DFT results

Na2CaHfO4 (C2/m) by PBEsol ΔSCF, scaled to measurement => energy of Ce³⁺'s lowest 4f-5d absorption 2.56 eV, energy of Ce³⁺'s 5d-4f emission 2.30 eV